compound, space group, system, theory, remark, result, experiment
NiAs-type PtSn, P63/mmc, -0.5% uniaxial strain along [0001], r2SCAN, -, strain averaged over the two transverse directions 0.138 %, -
InSbNAs, P3m1, -, PBE, -, computed E_gap 0.00 eV, -
GaSc₃O₆, R3, -, PBEsol, -, frequency of the lowest Γ-point optical mode (negative values denote imaginary frequencies) 182.7 cm-1; mean high-frequency relative permittivity 4.752; long-wavelength refractive index n∞ averaged over polarisation directions 2.180; birefringence Δn (ne − no) -0.076, -
Na₅CrF₈, R3̄m, -, PBE+U, -, largest on-site spin moment 2.920 μ_B, -
HfTiOs₂As₂, Amm2, "+1% (100) biaxial strain, out-of-plane dimension fixed", LDA, -, energy relative to the unstrained structure 5.086 meV per atom; mean in-plane stress (negative in compression) 5.363 GPa, -
Li₂SrSnS₄, I4̄2m, at p = 1 GPa, PET-OMat-S (machine-learned potential), -, volume 22.2 Å³/atom, "Li2SrSnS4 (I-42m) at ambient pressure: volume 21.94 Å³/atom (296 K, diffraction)"
SnC, P63/mmc, -, PBE+D3(BJ), -, volumetric mass density 4.861 g cm⁻³; average nearest-neighbor distance 2.070 Å; a-axis lattice constant 3.586 Å; avg. NN distance at the Sn site (3 neighbors) 2.070 Å, -
beta-InSe, P6₃/mmc, "-4.5% (0001) biaxial strain, out-of-plane dimension fixed", HSE06@PBE, -, computed lowest direct bandgap 1.685 eV, "unstrained InSe (P63/mmc): band gap 1.34 eV (single crystal, 17 K, optical absorption edge)"
PtPdGeSi, Pm, -, SCAN, -, density of electronic states g(E) within roughly 0.2 eV on either side of the Fermi level 0.258 states/eV per atom, -
ZrSiO4, F-43m, -, PBE, -, electron effective mass 0.67 mₑ, -
SnCSi6, R3m, +1.5% biaxial strain in the (0001) plane, PW91, doubtful, density of electronic states g(E) within roughly 0.2 eV on either side of the Fermi level 0.082 states/eV per atom, -
ordered In₀.₇₅Ga₀.₂₅Te, -, "2D form, +4.5% in-plane biaxial strain", BLYP, -, ionization potential (IP) 4.94 eV, -
ScYO₃, R3c, -, r2SCAN, -, volume 12.9 Å³/atom, -
Co₆PtNi, P6̄m2, +2% [112̄0] uniaxial strain, EAM (force field), -, "energy relative to the unstrained structure 1.927 meV per atom; σ (uniaxial, tension positive) 2.604 GPa", -
AuHgPbSb₂, Cm, -, PBEsol, -, density of electronic states g(E) within roughly 0.2 eV on either side of the Fermi level 0.391 states/eV per atom, -
L12 TiPd₃, -, -, PBE, doubtful, density of electronic states g(E) within roughly 0.2 eV on either side of the Fermi level 0.322 states/eV per atom, -
AgMo₃, Pm3̄m, -, PET-OMAD-S (machine-learned potential), -, isotropic aggregate VP 5.623 km s⁻¹; aggregate shear-wave velocity VS 2.740 km s⁻¹; Debye temperature (elastic) 368.6 K, -
PbSb, Fm3̄m, -, WC, without LO-TO splitting, highest phonon wavenumber at q = 0 (without LO–TO splitting) 82 cm-1, -
Bi₃Sb, Pm, -, LDA, -, frequency of the lowest Γ-point optical mode (negative values denote imaginary frequencies) 26.08 cm-1, -
C15 Mg₂La, Fd3̄m, -, PET-MAD-S 1.6 (machine-learned potential), -, enthalpy of formation -0.17 eV per atom, -
Hf₄ZrS₂Se₈, P3̄m1, at p = 6 GPa, PBE+D3(BJ), -, computed E_gap 0.00 eV, -
ordered Mo₀.₅W₀.₅S₂, P6̄m2, -, r2SCAN+D3(BJ), -, enthalpy of formation -1.02 eV per atom, -
thortveitite-type In₂Ge₂O₇, C2/m, -, PET-OMAD-S (machine-learned potential), -, volume 13.0 Å³/atom, "volume 12.73 Å³/atom (300 K, diffraction)"
LuS, P63mc, -, revPBE, -, density of electronic states g(E) within roughly 0.2 eV on either side of the Fermi level 1.482 states/eV per atom; average electron speed at the Fermi level 1.991 10⁵ m/s, -